Computed values

formula	space group	case	functional	remark	computed band gap [eV]	experiment
monoclinic CsAg3Se2(100) surface	No. 12	22.8 Å thick	HSE	-	0.86	-
orthorhombic V3SiC	No. 63	-	LDA	-	0.00	-
Zr3NbPd2	-	(110) film, about 10 Å thick ({110} on the underlying cubic axes), with Cu for the outermost Pd	HSE	-	0.00	-
tetragonal Sr2Pd	No. 140	-	HISS	-	0.00	-
monoclinic Sc5GeSe5(100) surface	No. 12	17.1 Å thick	r²SCAN+SOC	-	0.00	-
monoclinic BaSrSnTe3	No. 5	-	r²SCAN	-	1.86	-
orthorhombic TaPt2	No. 71	-	r²SCAN	-	0.00	-
hexagonal Sc3PtGa5(10-10) surface	No. 189	22.9 Å thick	HSEsol	-	0.00	-
monoclinic Pt2Pd4In(110) surface	No. 12	10.7 Å thick	HSE	-	0.00	-
CaSnO3	-	(110) thin film, thickness ≈ 12 Å, indices referred to the ordered cell, Pb substituted for the outermost Ca	PBEsol+D3(BJ)	-	1.93	-
monoclinic Sn2BiSbSe5(010) surface	No. 8	8.8 Å thick	HSE	-	0.71	-
rhombohedral ScPd3Au3(0001) surface	No. 148	9.3 Å thick	HSE	-	0.00	-
Mg2Ni4C	I41/amd	-	PBEsol+DMFT	-	0.00	-
orthorhombic Sr3Mg2Au3Sn	No. 38	-	HSE03	-	0.00	-
orthorhombic MgNb2S4(001) surface	No. 58	6.7 Å thick	r²SCAN+rVV10	doubtful: the gap is so narrow that the bands may be crossed or inverted	0.13	-
rhombohedral Ru2PtNiAl4(11-20) surface	No. 166	6.3 Å thick	HSE03	-	0.00	-
Na3CoO2	P42/mnm	-	HSE	-	2.33	-
CaTiF6	-	(001) thin film, ~8 Å thick	HSE	-	7.04	-
tetragonal Pd4SiP(110) surface	No. 141	4.0 Å thick	optB88-vdW	-	0.00	-
tetragonal Ti5Mo3(110) surface	No. 123	6.7 Å thick	GGA-PBEsol	-	0.00	bulk Ti0.625Mo0.375 (alloy, bcc, Im-3m): band gap 0 eV (a metal, no gap)
lacunar spinel V4GaSe8(001) surface	No. 216	10.0 Å thick	PBEsol+DMFT	doubtful: the cells may differ in a second way, such as a distortion that only some of them made, so their differences needn't come from the stated change	0.00	bulk V4GaSe8 (cubic lacunar spinel, F-43m): band gap 0.17 eV (single crystal, 300 K, infrared reflectivity)
monoclinic BaVAs2O8(100) surface	No. 12	12.3 Å thick	HSE12s	-	0.00	-
tetragonal HfTiNbSn(110) surface	No. 99	9.9 Å thick	HSE	-	0.00	-
monoclinic Hf2SnSe5Te	No. 8	-	MS-PBEl	doubtful: the gap is so narrow that the bands may be crossed or inverted	0.04	-
tetragonal BaMg2AgZn	No. 107	-	optB86b-vdW	-	0.00	-
La3Ag2Al4	-	(001) film, about 8 Å thick (on the ordered crystal's own axes)	LDA	-	0.00	-
monoclinic Li3AlGa2O6(010) surface	No. 8	9.2 Å thick	r²SCAN+D3(BJ)	-	2.50	-
BaV2F12	P1	-	HSE06+D3(BJ)	-	4.98	-
trigonal RaAs2O6(10-11) surface	No. 162	3.5 Å thick	HSE	-	5.44	-
MnPt2Cu6	C2/m	-	HSE	not the ground state	0.00	-
monoclinic La3Co2Ge4(010) surface	No. 12	6.2 Å thick	HSE	-	0.00	-
Mo2Zn	-	(10-10) thin film, ~12 Å slab cut parallel to {211} of the cubic parent structure, with Al occupying the outermost Mo sites	HSE	-	0.00	-